DFT results

- rhombohedral CrF$_{3}$ (chromium(III) fluoride) (space group R$\bar{3}$c): DFT-PBEsol μ$_{spin}$(Cr) 2.28 Bohr magnetons [measured: ordered moment 3 μB (for Cr, 4.2 K)]
- alpha-cesium chloride: DFT-PBEsol volume per atom 33.7 Å^3/atom [measured: volume 34.84 Å³/atom (diffraction)]